DFT results

MgBeSbN3 (No. 4) | r2SCAN+rVV10 | average volume per atom: 11.4 Å^3/atom
TlAg3TiSe4 (No. 215) | r2SCAN+rVV10 | average volume per atom: 28.1 Å^3/atom
ScRh2Tl (No. 225) | DFT (r2SCAN) | average volume per atom: 16.8 Å^3/atom
Al(N3)Cl2 (No. 12) | r2SCAN+rVV10 | average volume per atom: 16.5 Å^3/atom
SbOBr (No. 15) | r2SCAN+D4 | average volume per atom: 24.5 Å^3/atom
CsI2 (No. 123), NM calculation | r2SCAN+rVV10 | average volume per atom: 53.9 Å^3/atom
ScAlSn (No. 63) | DFT (r2SCAN) | average volume per atom: 20.8 Å^3/atom
ZnIn2Se4 (P3m1) | HSE06+D3 | average volume per atom: 25.2 Å^3/atom [experiment: ZnIn2Se4 (I-4): volume 26.60 Å³/atom (diffraction)]
TlAlO2 (No. 62) | DFT (r2SCAN) | average volume per atom: 15.3 Å^3/atom [experiment: TlAlO2 (R-3m): volume 14.90 Å³/atom (diffraction)]
Rb2UO4 (No. 139) | DFT (r2SCAN) | average volume per atom: 19.0 Å^3/atom
Ag2AlIO6 (No. 225) | DFT (r2SCAN) | average volume per atom: 10.9 Å^3/atom
Rb2H2TeSe (No. 6) | r2SCAN+rVV10 | average volume per atom: 27.1 Å^3/atom
LaHTe (No. 129) | r2SCAN+rVV10 | average volume per atom: 22.5 Å^3/atom
SrTl2Ga2 (No. 139) | DFT (r2SCAN) | average volume per atom: 26.3 Å^3/atom
tetragonal PtO | hybrid DFT (HSE06) | average volume per atom: 12.7 Å^3/atom [experiment: volume 12.34 Å³/atom (diffraction)]
LiSb2Te (P4/mmm) | r2SCAN+rVV10 | average volume per atom: 25.8 Å^3/atom
HfRh2Pt (No. 123) | DFT (r2SCAN) | average volume per atom: 15.3 Å^3/atom
Hf3NbC4 (Pm-3m) | DFT (r2SCAN) | average volume per atom: 12.1 Å^3/atom
LaCuP (No. 187) | r2SCAN+rVV10 | average volume per atom: 19.9 Å^3/atom
Zn2Pt3O8 (No. 12) | DFT (r2SCAN) | average volume per atom: 11.6 Å^3/atom
Tl2BaTe4 (I422) | r2SCAN+rVV10 | average volume per atom: 37.6 Å^3/atom
Pd3W4Se4S10 (No. 5) | optB86b-vdW | average volume per atom: 20.2 Å^3/atom
Be4SbI5 (Pmm2) | r2SCAN+rVV10 | average volume per atom: 28.0 Å^3/atom
Ca2Hg (No. 62) | r2SCAN+rVV10 | average volume per atom: 30.6 Å^3/atom